Calculated properties

TiSnS2Se2 (space group P3m1), at 8 GPa | rVV10 | theoretical electronic band gap: 0.00 eV
tetragonal ZrO2, +2% biaxial strain in the (100) plane, other dimensions held | GW (G0W0@PBEsol) | theoretical electronic band gap: 5.60 eV; vs experiment: unstrained ZrO2 (tetragonal, P42/nmc): band gap = 5.8 eV
RbLiPtF6 (space group P312) | r2SCAN+SOC | theoretical electronic band gap: 3.06 eV
Ga5Mg (space group R32) | rev-vdW-DF2 | theoretical electronic band gap: 0.00 eV
GaAu6Sr4Si (space group Fmm2) | AM05 | theoretical electronic band gap: 0.00 eV
InB3AsPSb2 (space group P1) | HSE12 | theoretical electronic band gap: 0.82 eV
Sb3AsS2Se4 (space group Cm) | rVV10 | theoretical electronic band gap: 0.25 eV
In2AlPSb2 (space group Cm), at 1 GPa | DFT-HSE06 | theoretical electronic band gap: 1.03 eV
Zn4S3Se (space group Cm) | HSEsol | theoretical electronic band gap: 2.87 eV
MgCs2GeCl6 (space group Fm-3m) | DFT-r2SCAN | theoretical electronic band gap: 3.49 eV
GaZr2N (space group C2/m) | DFT-PBEsol | theoretical electronic band gap: 0.00 eV
Y2AuCu (space group Amm2) | HSEsol+SOC | theoretical electronic band gap: 0.00 eV
GaAl3N3As (space group P3m1) | DFT-PBEsol | theoretical electronic band gap: 0.00 eV
CClF3 (space group Cmc21), at 4 GPa | HSE06+D3 | theoretical electronic band gap: 8.80 eV
Tb2O2S (space group P-3m1) | DFT-HSE06 | theoretical electronic band gap: 0.00 eV
AuCu4Hf (space group F-43m) | DFT-HSE06 | theoretical electronic band gap: 0.00 eV
V2Hf (space group I4/mmm) | DFT-PBEsol | theoretical electronic band gap: 0.00 eV; vs experiment: V2Hf (C15 Laves (MgCu2 type), Fd-3m): band gap = 0 eV (a metal, no gap)
AlGaIn2P4 (space group I-4) | r2SCAN+D4 | theoretical electronic band gap: 1.97 eV; vs experiment: Al0.25Ga0.25In0.5P (alloy, F-43m): band gap = 2.25 eV (disordered alloy, at direct-indirect crossover composition)
BeZnS2 (space group P-4m2), -1.5% biaxial strain in the (001) plane | DFT-PBEsol | theoretical electronic band gap: 2.78 eV
NiTe5 (space group P2/m) | DFT-r2SCAN | theoretical electronic band gap: 0.00 eV
chalcopyrite AlAgSe2 | PBEsol+D3(BJ) | theoretical electronic band gap: 1.15 eV; vs experiment: band gap = 2.7 eV (powder, diffuse reflectance)
Ti3ZrN2S2 (space group P3m1) | revTPSS | theoretical electronic band gap: 0.00 eV
CaAl2SeTe3 (space group P1) | DFT-HSE06 (remark: doubtful: the cells may differ in a second way, such as a distortion that only some of them made, so their differences needn't come from the stated change) | theoretical electronic band gap: 3.35 eV
BiSb3Se6 (space group Pm) | DFT (LDA) | theoretical electronic band gap: 0.00 eV